Pb₃Si₃C₄Ge₂ (P3m1) (uniaxially strained by -2% along [1-100]) was studied in rev-vdW-DF2, where its V/N equals 17.6 Å³ per atom.
TiMoN₂ (P-3m1) (at a pressure of 7.5 GPa) was studied in PBEsol, where its V/N equals 9.4 Å³ per atom.
GaSc₃O₆ (R-3) was studied in PBE, where its V/N equals 12.0 Å³ per atom.
CoAuGe₂ (Pmn2₁) was studied in PBE, where its V/N equals 16.0 Å³ per atom.
Mn₃CuZn₄ (Im-3m) was studied in PBE, where its V/N equals 13.6 Å³ per atom.
IrCoNiSi₆ (I4mm) ((001) biaxial strain, ε = +1.5%) was studied in PBE, where its V/N equals 14.1 Å³ per atom.
CoPt₂Ni (P3m1) ((0001) biaxial strain, ε = +1.5%) was studied in PBEsol, where its V/N equals 13.3 Å³ per atom.
Within EDIP (force field), 6H-SiC (P63mc) (-2.4% biaxial strain in the (11-20) plane) is found to have a V/N of 10.0 Å³ per atom. In the lab, unstrained SiC (6-layer polytype, P63mc) shows a volume of 10.36 Å³/atom (diffraction).